Calculated properties

When BaTeSe in Fmmm is calculated with vdW-DF, the directionally averaged hole effective mass (harmonic mean) is 0.510 m_0.
We ran PBE+D3(BJ) on MgCdPI in P3m1 (remark: doubtful) and found that its directionally averaged hole effective mass (harmonic mean) is 0.135 m_0.
When KNbO3 in Pm-3m (uniaxial strain ∥ [111]: -2.4%) is calculated with DFT-PBEsol (remark: doubtful), the directionally averaged hole effective mass (harmonic mean) is 1.496 m_0.
When ordered SrZr0.5Ti0.5O3 in Pmm2 (pressurized to 4 GPa) is calculated with DFT-PBEsol (remark: doubtful), the directionally averaged hole effective mass (harmonic mean) is 1.371 m_0.
When ordered Zn0.5Hg0.5S0.5Se0.5 in P3m1 (pressurized to 0.5 GPa) is calculated with DFT-r2SCAN, the directionally averaged hole effective mass (harmonic mean) is 0.207 m_0.
We ran DFT-PBE on In3Ga2AlN6 in P3m1 and found that its directionally averaged hole effective mass (harmonic mean) is 0.279 m_0.
When BaSnTi2O6 in P4mm is calculated with WC (remark: doubtful), the directionally averaged hole effective mass (harmonic mean) is 0.694 m_0.
When CaPbSn2O6 in I-42m is calculated with PBE+D3 (remark: doubtful), the directionally averaged hole effective mass (harmonic mean) is 1.242 m_0.
We ran revPBE on orthorhombic GeS in Pnma (+2.4% isotropic strain within the (100) plane) and found that its directionally averaged hole effective mass (harmonic mean) is 0.537 m_0. When unstrained GeS (orthorhombic layered, Pnma) is measured, the hole mass is 1.59 m_e (along b, 77 K, ARPES).
When PbHgS2 in P3m1 is calculated with PW91, the directionally averaged hole effective mass (harmonic mean) is 0.716 m_0.
When Na4TeO5 in P-1 is calculated with DFT-PBEsol (remark: doubtful), the directionally averaged hole effective mass (harmonic mean) is 7.468 m_0.
When CaCd2P2 in P-3m1 (+1% biaxial strain in the (0001) plane) is calculated with PBE+D3, the directionally averaged hole effective mass (harmonic mean) is 0.377 m_0.